{"formula": "rock-salt NbC", "sg": "Fm-3m", "xc": "PBE", "mean atomic volume [Å3/atom]": 11, "experiment": "volume = 11.16 Å³/atom (diffraction)"}
{"formula": "ordered Ga0.25Al0.75N", "sg": "P-43m, cubic", "xc": "r2SCAN", "mean atomic volume [Å3/atom]": 11}
{"formula": "CuFeH4", "sg": "Cmmm", "xc": "PBEsol", "mean atomic volume [Å3/atom]": 7}
{"formula": "CuLi2N", "sg": "P3m1, trigonal", "case": "uniaxial strain ε = +1.5% along [11-20]", "xc": "PBE", "mean atomic volume [Å3/atom]": 11}